Calculated properties

At the PBEsol level, KTlIn₂ICl₃ in Pm shows a volume of 31 Å³ per atom. According to PBEsol, Sn4HgSe2Te3 in R3m has a volume of 28 Å³ per atom. At the r²SCAN+D3(BJ) level, C₁₄H₁₂F₁₂I₂N₂ in P-1 (at 6 GPa) shows a volume of 9 Å³ per atom. When C14H12F12I2N2 (P-1) at ambient pressure is measured, the volume is 12.08 Å³/atom (90 K, diffraction). At the PBEsol level, chalcopyrite CuAlS2 in I-42d (+1% biaxial strain in the (110) plane) shows a volume of 18 Å³ per atom. Measurements on unstrained CuAlS2 (I-42d) find a volume of 18.57 Å³/atom (diffraction). According to PET-OMAD-S (machine-learned potential), Sc4SbS2 in Cmcm has a volume of 20 Å³ per atom. At the MACE-MPA-0 (machine-learned potential) level, orthorhombic CaVO₃ in Pnma (at 2 GPa) shows a volume of 11 Å³ per atom. At the PET-OMat-S (machine-learned potential) level, MgPb₂SSe₂ in Cmc2₁ shows a volume of 28 Å³ per atom. At the PBEsol level, In4SnC2Se in P-6m2 shows a volume of 19 Å³ per atom.